DFT results

r2SCAN gives TaWNb (space group #38) a volume of 17.2 Å³ per atom.
PET-OMAD-S+D3(BJ) (machine-learned potential) predicts that AgAuCl4 (space group C2/c) (-2% biaxial strain in the (001) plane) has a volume of 21.9 Å³ per atom. When unstrained AgAuCl4 (C2/c) is measured, the volume is 24.88 Å³/atom (diffraction).
PET-OMAD-S (machine-learned potential) gives Zn$_{3}$TaVO$_{8}$ (space group #36) a volume of 11.6 Å³ per atom.
WC predicts that LaBi$_{2}$O$_{4}$Br (space group #123) (+0.8% uniaxial strain along [100]) has a volume of 18.4 Å³ per atom.
PET-OMat-S (machine-learned potential) predicts that CdY$_{2}$Ag (space group #123) has a volume of 25.2 Å³ per atom.
BLYP+D3(BJ) predicts that Rb2PI5 (space group I4mm) has a volume of 43.1 Å³ per atom.
PBEsol gives La3YP4 (space group Pm-3m) a volume of 25.6 Å³ per atom.
HSE06 gives Cu2HgSnSeS2Te (space group Cm) a volume of 24.5 Å³ per atom.